Computed values

crystal	symmetry	case	functional	remark	computed band gap [eV]	experiment
triclinic H2InCl5	P1	-	DD-r²SCANH	-	6.9	-
orthorhombic tridymite (silica)	C222_1	-1% biaxial strain in the (100) plane	DFT-HSE06	-	7.5	unstrained SiO2 (phase not stated): band gap = 9.0 eV (indirect)
rhombohedral LiAgPb2Br6	R3	-	PBE0-1/3	-	5.2	-
orthorhombic SrAuZn2Si	Fmm2	-	DFT-PBEsol	-	0.0	-
orthorhombic tantalum pentoxide	Pmmn	-3% biaxial strain in the (001) plane	DFT-HSE06	-	4.3	unstrained Ta2O5 (phase not stated): band gap = 4.0 eV
Pt2CoIn	P4/mmm	on the lattice of Pt2AuIn	MS1	-	0.0	-
trigonal CdZn2Se3	P3m1	-	SCAN+rVV10	-	1.2	-
SrAg5	F-43m	on the lattice of CaAg5	MN15-L	-	0.0	-
tetragonal CHN	I4mm	at 3 GPa	DD-RSH-CAM	-	10.3	-
rhombohedral zinc silicon arsenide	R3m	at 6 GPa	LDA+SOC	-	0.0	ZnSiAs2 (I-42d) at ambient pressure: band gap = 1.74 eV (experimental pseudodirect gap quoted from Landolt-Börnstein)
Al3PSb2	P3m1	at 3 GPa	DFT-HSE06	-	1.1	-
monoclinic HfZr2TiN2	Pm	-	DFT-r2SCAN	-	0.0	-
orthorhombic Al2AsP	C222	-	TPSSh	-	2.0	-
orthorhombic MgCaO2	Pmmn	on the lattice of MgCdO2	B3PW91	-	6.4	-
Al3GaC2O2	Fmm2	-	DFT-HSE06	-	1.9	-
orthorhombic BaSrSb2O4Cl2	Amm2	-	HISS+SOC	-	4.5	-
rhombohedral Cd3Zn2S4Se	R3m	-1% uniaxial strain along [11-20]	DFT-HSE06	-	1.7	-
tetragonal ZrSi3C4	P-4m2	-	M08-SO	-	3.9	-
hexagonal BaRh3B2	P6/mmm	-	DFT-HSE06	-	0.0	-
rhombohedral In5P2As3	R3m	-	optB88-vdW	-	0.0	In5P2As3 (alloy, F-43m): band gap = 0.79 eV (film, 77 K, photoluminescence)
Na3TaSe4	I-42m	-	sX-LDA	-	2.6	-
hexagonal YZr3	P6_3/mmc	-	HISS	-	0.0	-
cubic SrAl2Y	Fm-3m	-	DFT-HSE06	-	0.0	-
zinc-blende cadmium oxide	-	at 9 GPa	DFT-r2SCAN	doubtful: the gap is so narrow that the bands may be crossed or inverted	0.0	CdO (Fm-3m) at ambient pressure: optical gap = 2.5 eV